Calculated properties

| Compound | Space group | Case | observed | Theory | Remark | Result |
|---|---|---|---|---|---|---|
| AsCu₃S₄ | I4̄2m, tetragonal | compare: mixture | AsCu3S4 (Pmn21): volume = 18.46 Å³/atom (diffraction); AsCu3S4 (enargite, Pmn21): formation enthalpy = -0.2319 eV/atom (298.15 K) | DFT-PBEsol | - | volume V from the PBE functional revised for solids (PBEsol) 17.79 A^3/atom; formation energy calculated with the PBEsol functional -0.240 eV atom⁻¹ |
| F₆SnTh | P3, trigonal | compare: mixture | - | DFT-PBEsol | - | volume V from the PBE functional revised for solids (PBEsol) 16.59 A^3/atom; formation energy calculated with the PBEsol functional -3.390 eV atom⁻¹ |
| B₆Co₂Lu | Immm, orthorhombic | compare: mixture | - | DFT-PBEsol | - | volume V from the PBE functional revised for solids (PBEsol) 8.48 A^3/atom; formation energy calculated with the PBEsol functional -0.509 eV atom⁻¹ |
| AlSc₂Si₂ | P4/mbm, tetragonal | compare: elements | - | DFT-PBEsol | - | volume V from the PBE functional revised for solids (PBEsol) 16.98 A^3/atom; formation energy calculated with the PBEsol functional -0.775 eV atom⁻¹ |
| Li4Pt3O8 | R-3m | compare: mixture | - | DFT-PBEsol | - | volume V from the PBE functional revised for solids (PBEsol) 10.56 A^3/atom; formation energy calculated with the PBEsol functional -1.204 eV atom⁻¹ |
| HoNiSb₂ | P4/nmm, tetragonal | compare: mixture | - | DFT-PBEsol | 4f levels left out | volume V from the PBE functional revised for solids (PBEsol) 21.13 A^3/atom; formation energy calculated with the PBEsol functional -0.725 eV atom⁻¹ |
| FeIY | P6₃/mmc, hexagonal | compare: elements | - | DFT-PBEsol | - | volume V from the PBE functional revised for solids (PBEsol) 25.75 A^3/atom; formation energy calculated with the PBEsol functional -0.720 eV atom⁻¹; maximum local magnetic moment (PBEsol) 1.27 μ_B |
| I-copper tungsten sulfide | I4̄2m, tetragonal | compare: mixture | - | DFT-PBEsol | - | volume V from the PBE functional revised for solids (PBEsol) 21.22 A^3/atom; formation energy calculated with the PBEsol functional -0.449 eV atom⁻¹ |
| CrB3P5 | P3m1 | compare: mixture | - | DFT-PBEsol | - | volume V from the PBE functional revised for solids (PBEsol) 12.38 A^3/atom; formation energy calculated with the PBEsol functional -0.425 eV atom⁻¹ |
| ordered K₀.₂Li₀.₈Br | P2₁, monoclinic | compare: mixture | - | DFT-PBEsol | - | volume V from the PBE functional revised for solids (PBEsol) 27.67 A^3/atom; formation energy calculated with the PBEsol functional -1.563 eV atom⁻¹ |
| CsCuLa₂Se₆ | C2/c, monoclinic | compare: mixture | - | DFT-PBEsol | - | volume V from the PBE functional revised for solids (PBEsol) 28.78 A^3/atom; formation energy calculated with the PBEsol functional -1.298 eV atom⁻¹ |
| rhombohedral sodium hexafluoroarsenate(V) | R3̄, rhombohedral | compare: elements | - | DFT-PBEsol | - | volume V from the PBE functional revised for solids (PBEsol) 14.79 A^3/atom; formation energy calculated with the PBEsol functional -2.406 eV atom⁻¹ |